Computed values

Task: estimate the HSE06 hybrid DFT result for 4H-ZnS (P63mc).
Answer: theoretical max. energy gap near E_F 3.291 eV and theoretical gap between the highest occupied and lowest unoccupied levels 3.291 eV
In the lab, it shows a band gap of 3.85 eV (4H).

Q: What does AM05 give for the point defect Al_{Sn} (site 3 of 3) in SnSi₃ (No. 146) (1 in 6)?
A: The theoretical max. energy gap near E_F is 0.226 eV and the theoretical gap between the highest occupied and lowest unoccupied levels is 0.000 eV.

Task: estimate the r2SCAN+rVV10 result for WSSe (No. 187).
Answer: theoretical max. energy gap near E_F 0.929 eV and theoretical gap between the highest occupied and lowest unoccupied levels 0.929 eV
When WSSe (P3m1) is measured, the optical gap is 1.84 eV (film, 1 layer, photoluminescence band centre).

Task: estimate the DFT (PBE) result for the point defect Cl_{O} in KYOS (No. 25) (12.5% Cl).
Answer: theoretical max. energy gap near E_F 1.652 eV and theoretical gap between the highest occupied and lowest unoccupied levels 0.000 eV

Q: What does r2SCAN meta-GGA give for P substituting for O (2-fold site) in ZnWO4 (P2/c) (1 in 16)?
A: The theoretical max. energy gap near E_F is 1.241 eV and the theoretical gap between the highest occupied and lowest unoccupied levels is 1.241 eV.

Q: What does DFT (PBEsol) give for a neutral Si vacancy (site 4 of 4) in GeSi2N4 (Pm) (28-atom cell)?
A: The theoretical max. energy gap near E_F is 2.623 eV and the theoretical gap between the highest occupied and lowest unoccupied levels is 0.000 eV.

Task: estimate the HSE06 hybrid DFT result for the point defect Ga_{Sc} in ScGeBiTe₄ (No. 160) (1 in 4).
Answer: theoretical max. energy gap near E_F 0.656 eV and theoretical gap between the highest occupied and lowest unoccupied levels 0.656 eV

Q: What does PBE0@PBE give for Ga₃PAsSb (No. 44)?
A: The theoretical max. energy gap near E_F is 1.625 eV and the theoretical gap between the highest occupied and lowest unoccupied levels is 1.625 eV.

Task: estimate the rev-vdW-DF2 result for the point defect V_{Te}[0] (site 4 of 7) in GeBiSb₃Te₇ (No. 156) (36-atom cell).
Answer: theoretical max. energy gap near E_F 0.289 eV and theoretical gap between the highest occupied and lowest unoccupied levels 0.289 eV

Task: estimate the HSE06@PBE result for a neutral Bi-on-In antisite (next to 1 Bi and 3 P) in In2Al2P3Bi (Pm) (32-atom cell).
Answer: theoretical max. energy gap near E_F 0.648 eV and theoretical gap between the highest occupied and lowest unoccupied levels 0.648 eV

Q: What does HSE06 hybrid DFT give for the point defect Oᵢ[0] in HfSnSSe₃ (No. 156) (24-atom cell)?
A: The theoretical max. energy gap near E_F is 0.674 eV and the theoretical gap between the highest occupied and lowest unoccupied levels is 0.674 eV.

Q: What does DFT (PBE) give for the point defect V_{Ti}[0] (site 1 of 2) in ZrTi₃O₈ (No. 21) (36-atom cell)?
A: The theoretical max. energy gap near E_F is 1.845 eV and the theoretical gap between the highest occupied and lowest unoccupied levels is 0.466 eV.